DFT results

According to Miller's rule for second-harmonic generation (r²SCAN's χ⁽²⁾, scaled to HSE06's gap), tetragonal Hf3TiO8 in I-42m, no. 121 has an effective nonlinear coefficient d_eff at 1064 nm in the optimum phase-matching direction of 0.96 pm/V.

According to r²SCAN, with independent particles, hexagonal MnCoGe in P63mc, no. 186 has an extinction coefficient κ of the film at a wavelength of 365 nm of 2.34 and a film refractive index at 365 nm of 2.48.

At the r²SCAN+rVV10 level, orthorhombic In5Se5Br in Pmn21, no. 31 shows an atomic volume of 27 A^3/atom. Experimentally, In5Se5Br (Pmn21) has a volume of 26.48 Å³/atom (diffraction).

According to r²SCAN, hexagonal CaLa2Cu6 in P6/mmm, no. 191 has a bulk modulus B of 67 GPa.

According to HSE06, KGaSb4 in Pnma has a ΔE_f of -0.3 eV atom⁻¹.

At the r²SCAN level, tetragonal Tm5Co2Au in I4/mcm, no. 140 shows a bulk modulus B of 72 GPa.

According to r²SCAN, the (101) face of monoclinic Zn3Se2S in Cc, no. 9 has a specific surface energy of 0.5 J/m².

According to r²SCAN, the (105) face of tetragonal HoRh2Ge2 in I4/mmm, no. 139 has a specific surface energy of 1.4 J/m².

According to AMSET without the carriers' screening of phonons (r²SCAN's bands fitted to HSE06's, without spin-orbit coupling), CdGaSbS in R3m (temperature: 300, bands: hse06, carriers: electrons, doping: 18) has an AMSET-calculated electron mobility μ_e at room temperature of 817 cm2/V·s, an AMSET electron mobility along the second-best axis at room temperature of 762 cm2/V·s, a fraction of electron scattering due to polar phonons in the pure crystal at room temperature of 97 %, a Fröhlich scattering rate for electrons in the pristine material at room temperature of 15.3 per ps, an AMSET-calculated drift mobility μ_n at an electron density of 10¹⁸ cm⁻³ and 300 K of 491 cm2/V·s and an AMSET-calculated conductivity σ at n_e = 10¹⁸ cm⁻³ and 300 K of 79 S/cm.

At the r²SCAN+U level, rhombohedral CaCoF6 in R-3, no. 148 shows a bulk modulus B of 23 GPa.

At the Boltzmann equation in r²SCAN level, tetragonal Ga2SiS in I-42d, no. 122 shows a fractional contribution of intermode tunnelling to κ_ph at room temperature from the phonon Boltzmann equation in r2SCAN of 1.65 %, a ratio of maximum to minimum directional lattice thermal conductivity at room temperature from the Boltzmann transport equation with the r2SCAN functional of 1.04, a r2SCAN BTE phonon thermal conductivity κ_ph in the direction of poorest heat conduction at room temperature of 12.95 W/m-K, a mean relative spectral width of the phonon modes at room temperature from Boltzmann transport theory at the r²SCAN level of 1.45 % and an isotropic average of the lattice thermal conductivity tensor at room temperature (Boltzmann transport, r2SCAN meta-GGA) of 13.10 W/m-K.

At the r²SCAN level, the (100) face of cubic VReBe4 in F-43m, no. 216 shows a specific surface energy of 3.8 J/m².

According to an optimally tuned hybrid (PBE-based), orthorhombic CaTiO3 has a theoretical difference between the minimum direct gap and the fundamental gap with the optimally tuned hybrid functional of 0.00 eV, a tuned short-range Fock exchange fraction α of 23.4 % and a mean-square spread of the Wannier orbital chosen for optimal tuning of 1.14 Å².

At the Boltzmann equation in r²SCAN, with Zr's mass set to 175 level, Lu2ZrO5 in Cmcm (temperature: 300, mass of: Zr, mass: 175.0) shows a r2SCAN Boltzmann-transport lattice thermal conductivity κ_lat at room temperature, averaged over x, y and z, with the mass of one element artificially changed of 11.49 W/m-K, a largest eigenvalue of κ_lat (r2SCAN, phonon BTE, T = 300 K, one element's mass altered) of 13.87 W/m-K, a κ_lat along the lowest-conductivity axis (T = 300 K, BTE, r²SCAN, mass of one atomic species changed) of 8.38 W/m-K, a lattice thermal conductivity anisotropy κ_max/κ_min at room temperature with one element's mass changed (BTE, r2SCAN) of 1.65, an orientationally averaged lattice thermal conductivity κ_l at room temperature with monoisotopic elements and mass substitution on one species (Peierls–Boltzmann equation, r2SCAN) of 11.55 W/m-K and a mean relative phonon linewidth at room temperature (BTE, r2SCAN, one element's mass changed) of 1.64 %.

According to r²SCAN, TiW2Si6 in I4/mmm has an atomic volume of 14 A^3/atom.

According to r²SCAN, orthorhombic Zn2TeO5 in Pna21, no. 33 has a ΔE_f of -1.3 eV atom⁻¹.

At the r²SCAN+U level, triclinic RbCu5V3O13 in P-1, no. 2 shows a ΔE_f of -1.7 eV atom⁻¹.

At the Boltzmann equation in r²SCAN, with Cd's mass set to 65.4 level, orthorhombic MgCd2S3 in Cmc21, no. 36 (temperature: 300, mass of: Cd, mass: 65.4) shows a r2SCAN Boltzmann-transport lattice thermal conductivity κ_lat at room temperature, averaged over x, y and z, with the mass of one element artificially changed of 8.32 W/m-K, a largest eigenvalue of κ_lat (r2SCAN, phonon BTE, T = 300 K, one element's mass altered) of 8.99 W/m-K, a κ_lat along the lowest-conductivity axis (T = 300 K, BTE, r²SCAN, mass of one atomic species changed) of 7.67 W/m-K, a lattice thermal conductivity anisotropy κ_max/κ_min at room temperature with one element's mass changed (BTE, r2SCAN) of 1.17, an orientationally averaged lattice thermal conductivity κ_l at room temperature with monoisotopic elements and mass substitution on one species (Peierls–Boltzmann equation, r2SCAN) of 8.43 W/m-K and a mean relative phonon linewidth at room temperature (BTE, r2SCAN, one element's mass changed) of 1.59 %.

At the Meep, on r²SCAN+U with the gap of HSE06 level, BaV4O9 in P4/n shows a polarization extinction ratio (PER) of the wire grid at 193 nm of 4.5 dB and a transmission of the wire grid at 193 nm of 69 %.

According to r²SCAN+rVV10, tetragonal Ta3Se in P4/nmm, no. 129 has a density of 13.78 g/cm^3, a signed distance to the hull of all other phases (positive above) of -6 meV/atom, a cohesive energy of 7.27 eV atom⁻¹ and a DOS(E_F) of 0.60 per eV per atom.

At the r²SCAN level, orthorhombic AgAl3As2Te2 in Fmm2, no. 42 shows a density of 4.65 g/cm^3, a signed distance to the hull of all other phases (positive above) of 88 meV/atom and a cohesive energy of 3.43 eV atom⁻¹.

At the r²SCAN+rVV10 level, triclinic Te2Se3Br in P-1, no. 2 shows a shear modulus of elasticity of 10 GPa and a modulus of elasticity of 25 GPa.

According to HSE06+D3, hexagonal ZnSe in P6222, no. 180 has a ΔE_f of -0.7 eV atom⁻¹. Experiment gives ZnSe (α, F-43m) a formation enthalpy of -164.5 kJ/mol, or -0.8525 eV/atom (298.15 K, vapour pressure).

According to r²SCAN, NaAlF4 in Cmcm has a theoretical band gap of 7.7 eV.

At the r²SCAN level, orthorhombic Os2Si3 in Pbcn, no. 60 shows a density of 11.01 g/cm^3, a signed distance to the hull of all other phases (positive above) of -11 meV/atom and a cohesive energy of 6.50 eV atom⁻¹. In experiments on Os2Si3 (Pbcn), the density is 11.15 g/cm³ (orthorhombic Ru2Ge3 type, X-ray density).

According to HSE06, tetragonal Ag2FeI4 in I-42m, no. 121 has a theoretical smallest direct band-gap energy E_g,dir of 2.96 eV.

At the r²SCAN level, tetragonal CuGaSnS4 in I-4, no. 82 shows a lattice contribution to the thermal conductivity at room temperature, maximized over direction (Boltzmann equation, r2SCAN functional) of 12.00 W/m-K.

At the r²SCAN level, monoclinic Li2In5 in C2/m, no. 12 shows a shear modulus of elasticity of 15 GPa and a modulus of elasticity of 39 GPa.

According to HSE06, Mg3ZnO4 in Pm-3m has a theoretical smallest direct band-gap energy E_g,dir of 5.33 eV.

According to r²SCAN, for the best-conducting or the mean polarisation, lithiated spinel LiTiO2 (remark: above a zero of ε1 at 0.38 eV that is too damped to count) has a first plasmon energy E_p (best-conducting or mean polarisation) of 2.18 eV.

According to r²SCAN+rVV10, monoclinic Sr3Ge2Sb4 in P21/c, no. 14 has a net magnetic moment μ of 0.0 μB per atom.

According to r²SCAN+rVV10, Ca2MgWO6 in P21/c has a ΔE_f of -3.1 eV atom⁻¹.